At the r²SCAN+U level, Li7Co3O10 in C2/m (remark: the magnetic order is undecided) shows a largest site-resolved magnetic moment of 0.94 μB, a μ0M of 0.29 T, an absolute DOS spin polarization at EF of 100 % and an energy of the lowest non-ferromagnetic order relative to the ferromagnetic state of 2 meV per magnetic atom.
As measured, CrO(OH) (R3m) has a volume of 8.67 Å³/atom (diffraction). According to r²SCAN+U+rVV10, α-CrO(OH) in R3m has a mean atomic volume of 9 Å3/atom.
According to GGA-PBE, K2NaTlAs2 in Ibam has a mass per unit volume of 4.04 g cm⁻³ and a cohesive energy of 2.17 eV/atom.
At the r²SCAN+rVV10 level, Mg2ZrI6 in P21/m shows a mass per unit volume of 4.95 g cm⁻³, a decomposition energy ΔEd (compound minus competing phases) of 17 meV atom⁻¹ and a cohesive energy of 3.18 eV/atom.
According to r²SCAN, Ti2NbAs3 in P63/mmc has a decomposition energy ΔEd (compound minus competing phases) of 57 meV atom⁻¹.
At the r²SCAN+U+rVV10 level, Fe2OCl4 in C2/c shows a net spin moment of 0.0 μB per atom.
At the r²SCAN+rVV10 level, LiOH·3H2O in P1 shows a calculated VBM–CBM gap of 5.4 eV.
At the GGA-PBE level, Rb2Li3AlS4 in C222 shows a mass per unit volume of 2.53 g cm⁻³, a decomposition energy ΔEd (compound minus competing phases) of -38 meV atom⁻¹ and a cohesive energy of 3.56 eV/atom.
At the r²SCAN level, Cs3K(O2)2 in Pm shows a net spin moment of 0.0 μB per atom.
At the r²SCAN level, CsCdTl3 in I4mm shows a net spin moment of 0.0 μB per atom.
At the r²SCAN level, Cs2CuBeF6 in P21/m (bands: r2scan) shows a W (frontier d-orbital bandwidth) of 0.57 eV, a largest transfer integral within the frontier d-band manifold of 0.098 eV and a variation in orbital energy among the frontier d orbitals of 0.26 eV.
At the r²SCAN level, Ag2NiO2 in P-3m1 shows a mass per unit volume of 8.14 g cm⁻³, a decomposition energy ΔEd (compound minus competing phases) of 12 meV atom⁻¹, a cohesive energy of 3.85 eV/atom and an electronic density of states at the Fermi level N(EF) of 0.37 per eV per atom.